* ZnGe2P2 (P1): r2SCAN meta-GGA enthalpy of formation -0.21 eV atom⁻¹
* tetragonal CsAuCl3 perovskite: r2SCAN with spin-orbit coupling Eg (r2SCAN+SOC) 0.53 eV
* 12R-BaFeO3 (R-3m): r2SCAN+U volume per atom 13.1 Å^3/atom; vs lab value: BaFeO3 (R3m): volume 13.08 Å³/atom (293 K, diffraction)
* triclinic Na2ZrGe2O7 (P-1): HSE06 hybrid DFT enthalpy of formation -2.23 eV atom⁻¹
* rhombohedral SrSnN2 (R-3m): r2SCAN meta-GGA enthalpy of formation -0.41 eV atom⁻¹
* Cs4P2O7 (R3m): r2SCAN meta-GGA total magnetic moment per atom 0.00 μB per atom
* hexagonal LuPt2B (P6_222): DFT (PBE) shear modulus G 52.7 GPa, Young modulus 143 GPa
* KAgCl2 (P63mc): HSE06 hybrid DFT computed minimum direct energy gap 4.17 eV
* trigonal FeO2 (P-31m): r2SCAN+U largest local moment 3.70 μ_B, volume magnetization μ0M 0.00 T, magnitude of the spin polarisation P at the Fermi energy 0.0 %
* orthorhombic CsRbScF5 (Pmmm): r2SCAN meta-GGA computed minimum direct energy gap 7.26 eV
* NaMnCrCl6 (P-31c): DFT (PBE) mass density 2.86 g/cm^3, E_compound − E_competing phases 87 meV atom⁻¹, energy of cohesion 3.19 eV atom⁻¹
* tetragonal K5CoO2Se (P4/mmm): r2SCAN+rVV10 volume per atom 26.7 Å^3/atom
* trigonal ZrGe2O6 (P-31m): DFT (PBE) enthalpy of formation -2.18 eV atom⁻¹
* tetragonal PdCu2 (I4/mmm): r2SCAN meta-GGA volume per atom 12.6 Å^3/atom
* cubic TiPtSi (F-43m): HSE06 hybrid DFT computed bandgap energy 1.68 eV
* trigonal Bi3Te3Cl2F (P31m): HSE06 hybrid DFT computed bandgap energy 1.90 eV